Simulation summary

When rhombohedral aluminum carbide (space group R-3m) (biaxial ε_∥ = +0.8%, (0001) plane) is calculated with HSE06@PBE, the theoretical band gap is 2.28 eV. As measured, unstrained Al4C3 (R-3m) has a band gap of 2.3 eV (single crystal, optical absorption).
When GaAlP2 (space group P3m1) (+3% uniaxial deformation along [0001], cell otherwise fixed) is calculated with DFT-LDA (remark: without LO-TO splitting), the top optical phonon is 428 cm-1.
We ran GGA-PBEsol on MoCrBi4 (space group C2) and found that its shortest distance from Mo to its first shell of neighbours is 2.776 Å and its longest distance from Mo to its first shell of neighbours is 2.811 Å.
We ran GGA-PBE on V2CN (space group P4/mmm) and found that its volume is 8.9 Å³/atom.
When SnPbO2 (space group P4/nmm) is calculated with rev-vdW-DF2, the energy of formation is -1.34 eV/atom.
When CoNiSi2 (space group P21) is calculated with DFT-LDA, the density of states within about 0.2 eV of the Fermi level is 0.417 states/eV per atom.
When SnPt2Se6 (space group P-3m1) (-2.4% [1-100] uniaxial strain) is calculated with PBE+D3(BJ) (remark: doubtful), the density of states within about 0.2 eV of the Fermi level is 0.152 states/eV per atom.
We ran PBE+U on MnCoV2O6 (space group R3) and found that its net moment is 1.00 μB/atom.